First-principles data

formula	symmetry	system	method	average volume per atom [A^3/atom]	lab value
LiPd2In	Fm-3m	-	HISS	15.6	-
CrVO4-type InVO4	-	biaxially strained by +0.75% in the (100) plane	PET-MAD-S 1.6+D3(BJ) (machine-learned potential)	13.6	unstrained InVO4 (Cmcm): volume 13.53 Å³/atom (diffraction)
In3BN3P	P3m1	-	r2SCAN	14.8	-
Ag2CdGeTe4	I-42m	-	r²SCAN+D3(BJ)-ATM+SOC	31.8	-
ZrNbRu2	P4/mmm	-	SCAN+rVV10	16.3	-
CrRu2Sn	R-3m	-	SevenNet-l3i5 (machine-learned potential)	15.2	-
Cs3RbAu2P2	Pm	-	optB88-vdW	33.3	-
Zr4PtCu	I422	-	EAM (force field)	19.6	-
Ga2GeTe	I-42d	biaxially strained by +1% in the (001) plane	PET-OMat-S (machine-learned potential)	28.1	-
In3Al4P4As3	R3m	-	HSE06	23.7	-
LuIn2Te2S2	Cm	-	PET-OMAD-S (machine-learned potential)	26.7	-
CoPd7	Fm-3m	-	r2SCAN	14.6	-
Mg2PbSe3	C2/m	-	r²SCAN-L	23.3	-
MgV2O6	C2/m	-2.4% biaxial strain in the (010) plane	r²SCANh	12.3	unstrained MgV2O6 (C2/m): volume 11.28 Å³/atom (diffraction)
AgZrZn2	P4/mmm	-	HSE06	17.3	-
SiGe	R-3m	-	Tersoff (force field)	21.3	-
BaScSiF	P4/nmm	-1.5% biaxial strain in the (100) plane	r2SCAN	24.7	-
RuIrNi2Si8	P4/mmm	-	HSE06	13.9	-
LuSc3In4	I4/mmm	-	r2SCAN	22.9	-
MgP2O6	C2/m	-	LDA	10.8	-
Mg2ZnCdPt2O8	Imm2	-	HSE06	11.6	-
Cu3Sn	P63/mmc	-2% biaxial strain in the (0001) plane	PBEsol	13.6	unstrained Cu3Sn (Cmcm): volume 14.29 Å³/atom (293 K, diffraction)
LaZn4Pd	F-43m	-	HSE06	18.1	-
Mg2Zn4Se4STe	P1	-	r2SCAN	24.3	-